Experiment gives BP (F-43m) a volume of 11.68 Å³/atom (diffraction). wurtzite BP (P63mc) was studied in LDA, where its volume equals 11.3 Å³ per atom.